{"compound": "orthorhombic MgTi3N4", "space_group": "Cmmm", "method": "r2SCAN meta-GGA", "V/N [Å³/atom]": 9.5}
{"compound": "monoclinic Y6Pt2C", "space_group": "C2/m", "method": "HSE06 hybrid DFT", "V/N [Å³/atom]": 24.7}
{"compound": "orthorhombic Ca3Pt2Bi3", "space_group": "Cmcm", "method": "r²SCAN+rVV10", "V/N [Å³/atom]": 25.8}
{"compound": "rhombohedral Ba8V7O22", "space_group": "R-3m", "method": "r2SCAN meta-GGA", "V/N [Å³/atom]": 15.0, "lab value": "volume = 14.90 Å³/atom (diffraction)"}
{"compound": "monoclinic NdYCl3", "space_group": "C2/m", "method": "r²SCAN+rVV10", "V/N [Å³/atom]": 27.0}
{"compound": "CuV2O6", "space_group": "P-1", "method": "HSEsol", "V/N [Å³/atom]": 12.5}
{"compound": "tetragonal GaAs", "space_group": "I4/mmm", "method": "r2SCAN meta-GGA", "V/N [Å³/atom]": 20.0, "lab value": "GaAs (F-43m): volume = 22.59 Å³/atom (diffraction)"}
{"compound": "orthorhombic LaScO3", "space_group": "Pnma", "method": "r²SCAN+rVV10", "V/N [Å³/atom]": 13.2, "lab value": "volume = 13.31 Å³/atom (diffraction)"}
{"compound": "triclinic KLi3TiO4", "space_group": "P-1", "method": "r2SCAN meta-GGA", "V/N [Å³/atom]": 11.7}
{"compound": "trigonal TbScAgGa3", "space_group": "P3m1", "method": "r2SCAN meta-GGA", "V/N [Å³/atom]": 19.6}
{"compound": "LiBa2CuN2", "space_group": "P42/mnm", "method": "r²SCAN+rVV10", "V/N [Å³/atom]": 19.7}
{"compound": "tetragonal SrCaZn", "space_group": "P4/nmm", "method": "r2SCAN meta-GGA", "V/N [Å³/atom]": 33.7}
{"compound": "La2PtGe", "space_group": "Amm2", "method": "r2SCAN meta-GGA", "V/N [Å³/atom]": 26.5}
{"compound": "trigonal Nb3B2", "space_group": "P-3m1", "method": "r²SCAN+rVV10", "V/N [Å³/atom]": 13.8}
{"compound": "orthorhombic PrGaO3", "space_group": "Pnma", "method": "r²SCAN+rVV10", "V/N [Å³/atom]": 11.6}
{"compound": "tetragonal Tl2MgCl4", "space_group": "I4/mmm", "method": "r2SCAN meta-GGA", "V/N [Å³/atom]": 27.9}
{"compound": "orthorhombic Ba2IrO3", "space_group": "Immm", "method": "r2SCAN meta-GGA", "V/N [Å³/atom]": 17.5}
{"compound": "orthorhombic Sr4TlSn3", "space_group": "Pmm2", "method": "r2SCAN meta-GGA", "V/N [Å³/atom]": 35.2}
{"compound": "rhombohedral TlAgO2", "space_group": "R-3m", "method": "r2SCAN meta-GGA", "V/N [Å³/atom]": 16.3}
{"compound": "cubic TiTa3N4", "space_group": "Pm-3m", "method": "r2SCAN meta-GGA", "V/N [Å³/atom]": 10.4}
{"compound": "monoclinic In2Si2O7", "space_group": "P21/c", "method": "r2SCAN meta-GGA", "V/N [Å³/atom]": 11.9, "lab value": "In2Si2O7 (C2/m): volume = 11.89 Å³/atom (300 K, diffraction)"}
{"compound": "cubic Ra2Ge", "space_group": "Fm-3m", "method": "r2SCAN meta-GGA", "V/N [Å³/atom]": 46.9}
{"compound": "TiV2O4", "space_group": "C2/m", "method": "r2SCAN meta-GGA", "V/N [Å³/atom]": 10.3}
{"compound": "hexagonal Mg2Ti3O8", "space_group": "P63mc", "method": "r2SCAN meta-GGA", "V/N [Å³/atom]": 10.9}
{"compound": "Sr-åkermanite (Sr2MgSi2O7)", "space_group": "P-421m", "method": "r2SCAN meta-GGA", "V/N [Å³/atom]": 13.8, "lab value": "volume = 13.81 Å³/atom (293 K, diffraction)"}
{"compound": "Co3Al2Si", "space_group": "P4/mmm", "method": "r2SCAN meta-GGA", "V/N [Å³/atom]": 11.0}
{"compound": "zircon-type HoPO4", "method": "r²SCAN+rVV10", "V/N [Å³/atom]": 11.7, "lab value": "volume = 11.86 Å³/atom (diffraction)"}
{"compound": "Ba3MgIr2O9", "space_group": "P63/mmc", "method": "r2SCAN meta-GGA", "V/N [Å³/atom]": 13.7}
{"compound": "tetragonal YAgTe2", "space_group": "P-421m", "method": "r²SCANh", "V/N [Å³/atom]": 29.9}
{"compound": "rhombohedral ScIn(BO3)2", "space_group": "R-3", "method": "HSE06 hybrid DFT", "V/N [Å³/atom]": 10.2}
{"compound": "rhombohedral CaTi(BO3)2", "space_group": "R-3", "method": "r2SCAN meta-GGA", "V/N [Å³/atom]": 10.4}
{"compound": "orthorhombic LaFeSi2", "space_group": "Cmcm", "method": "r2SCAN meta-GGA", "V/N [Å³/atom]": 18.6}